{"compound": "monoclinic SrVF₅", "space_group": "P2₁/c, no. 14", "method": "r2SCAN+U", "volume [Å³/atom]": 13.4, "experimental value": "volume = 13.46 Å³/atom (diffraction)"}